DFT results

compound; symmetry; case; measured; functional; remark; result
ordered Sn0.25Si0.75O2; Cmmm, #65; neutral vacancy on the O sublattice (V_O) (next to 1 O, 2 Si and 1 Sn), calculated in a cell of 24 atoms; -; r2SCAN; -; "avg. 1NN radial relaxation around the defect (+ outward, − inward) -0.208 Å; maximum host-atom displacement 0.769 Å"
Ge2 Sb1 Sc1 Te5; P3m1, #156; neutral vacancy on the Te sublattice (V_Te) (next to 3 Sb), relative to the pure elements, supercell of 36 atoms; -; PET-OMat-S (machine-learned potential); doubtful: it includes the strain energy of another functional's geometry; formation energy 1.3 eV
Zn2Ti3O8; R-3m; (0001) surface, 4.7 Å film; -; LDA; -; calculated direct band gap 2.495 eV
SnPtSSe3; Pm; neutral Pt-on-Se antisite (site 3 of 6), 24-atom cell, from the pure elements; -; SevenNet-l3i5 (machine-learned potential); doubtful: it includes the strain energy of another functional's geometry; formation energy 0.4 eV
N2 Sc1 Y1; P4/mmm, #123; (110) face, 9.5 Å thin film; -; PBE; -; γ_surf 0.9 J m-2
ordered Mg0.5Zn0.5O; P3m1, #156; -; Mg0.5Zn0.5O (alloy, P63mc): band gap 4.5 eV (film); HSE06; -; calculated direct band gap 3.517 eV
L11 NiCu; R-3m, #166; (11-20) face, 6.2 Å thin film; -; PBEsol; -; "mean distance to the closest neighbouring atom 2.390 Å; film thickness (nucleus to nucleus) 4.903 Å; separation of the closest pair of atoms 2.330 Å"
ordered In0.5Ga0.5P; Pmn21, #31; (100) face, 10.0 Å thin film; -; PBEsol; -; ionization potential (IP) 5.3 eV
Bi1 Pb1 Rh1; Ima2, #46; (010) face, 13.4 Å thin film; -; revPBE; -; D(E) averaged from about 0.2 eV below to about 0.2 eV above E_F 0.562 states/eV per atom
In3 S1 Se2; Cm, #8; 2D slab, 1L nanosheet; -; PBE+D3(BJ); -; conduction band minimum below the vacuum level 4.4 eV
carbon; Fd-3m, #227; (111) face, slab thickness 10.3 Å, H-passivated; bulk C (diamond, Fd-3m): smallest direct gap 7.3 eV (298 K); PBE0@PBE; -; calculated direct band gap 4.062 eV
Co1 Ni2 Pt3; P4/mmm, #123; -; -; PBEsol; -; "D(E) averaged from about 0.2 eV below to about 0.2 eV above E_F 1.352 states/eV per atom; spin polarization near E_F -48.72 %; VRH shear modulus G 111.7 GPa; VRH Young's modulus 292.0 GPa; elastic tensor component C11 444.1 GPa; elastic tensor component C12 139.2 GPa"
C1 N2 Ti2 Zr1; P3m1, #156; (11-20) face, 6.2 Å thin film; -; PBEsol; -; γ_surf 3.0 J m-2
common salt; -; (001)-oriented film, ~14 Å thick, outermost Na replaced by Li; -; r2SCAN; -; calculated band-gap energy 5.8 eV
ordered PbGeS0.5Se0.5Te; Pmm2, #25; -; -; rev-vdW-DF2; doubtful: it includes the strain energy of another functional's geometry; excess enthalpy over a mechanical mixture of Pmm2 Pb4SSeTe2 and Pmm2 Ge4SSeTe2 42.38 meV atom⁻¹
ordered Ga0.8Al0.2P; I-4, #82; (100) face, 17.4 Å thin film; -; r2SCAN; doubtful: it includes the strain energy of another functional's geometry; γ_surf 1.4 J m-2
Sn2S3Te; R-3m; -; -; PBEsol+D3(BJ); doubtful: so small a gap may close between the k-points; calculated band-gap energy 0.0 eV
ordered Ge0.5Si0.5O2; P21/c, #14; -; -; PBEsol; -; "a-axis length 5.119 Å; lattice constant b 4.318 Å; lattice constant c 5.118 Å; ρ 5.291 g/cm^3; mean distance to the closest neighbouring atom 1.788 Å; ∠(a, c) of the conventional cell 113.9 degrees"
Hf3Ti2N5; C2/m; (100) surface, 18.2 Å film; -; r2SCAN; -; calculated band-gap energy 0.0 eV
ordered Ga0.25Al0.75P0.5As0.5; Pm, #6; Si dopant on a Ga site (Si_Ga), site fraction 1/4; -; HSE06; -; "calculated largest energy gap near the Fermi level 1.722 eV; calculated occupied-unoccupied gap 0.000 eV"
bismuth antimonide; R3m, #160; (11-20) face, 11.2 Å thin film; -; PBE0@PBE; doubtful: the step to a band edge, which was taken from another method's bands, may not hold here; calculated direct band gap 0.909 eV
ordered InAs0.2Sb0.8; I-4m2, #119; Ti dopant on an In site (Ti_In) (site 3 of 3), doped with 10% titanium; -; PBE; doubtful: the moment doesn't fit the electron count, so bands are partly filled on this k-mesh; calculated occupied-unoccupied gap 0.000 eV
ordered In0.5Ga0.5S; -; neutral vacancy on the S sublattice (V_S) (next to 3 In) in a sheet, calculated in a cell of 36 atoms; -; r2SCAN; -; "z_max − z_min of the atomic positions 5.051 Å; avg. 1NN radial relaxation around the defect (+ outward, − inward) -0.246 Å; maximum host-atom displacement 0.288 Å"
C2 Sn1 Zr1; P3m1, #156; neutral vacancy on the Zr sublattice (V_Zr) (site 3 of 4), relative to the pure elements, supercell of 48 atoms; -; PBE; -; formation energy 8.0 eV
C2 Hf1 N3 Zr4; C2/m, #12; neutral Hf interstitial (Hf_i), calculated in a cell of 30 atoms; -; PBE; -; maximum host-atom displacement 0.650 Å
Bi1 Ge1 Sb1 Te4; R3m, #160; -; -; rev-vdW-DF2; -; average volume per atom 32 Å³ per atom
Co1 Ni1 Si4; C2/m, #12; (100) face, 12.3 Å thin film; -; PBEsol; -; D(E) averaged from about 0.2 eV below to about 0.2 eV above E_F 0.261 states/eV per atom
Mo2 P4 Ta1 W1; Amm2, #38; neutral vacancy on the P sublattice (V_P) (next to 3 Mo, 2 Ta and 1 W), relative to the pure elements, supercell of 24 atoms; -; PBEsol; -; formation energy 3.5 eV
Mn1 Rh1 S4; P21/c, #14; -; -; PET-OMat-S (machine-learned potential); -; lowest ω_opt(Γ) (< 0 if imaginary) 165.6 cm-1
La2 Se3 Y1; Immm, #71; -; -; PET-OMAD-S (machine-learned potential); -; E_f -1.9 eV/atom
Ge2 Pd1 Pt1; Pmn21, #31; (100) face, 5.5 Å thin film; -; r2SCAN; -; γ_surf 1.3 J m-2
ordered InAl0.5Ga0.5O3; Cm, #8; neutral vacancy on the O sublattice (V_O) (site 3 of 6), calculated in a cell of 30 atoms; -; PBEsol; -; maximum host-atom displacement 0.126 Å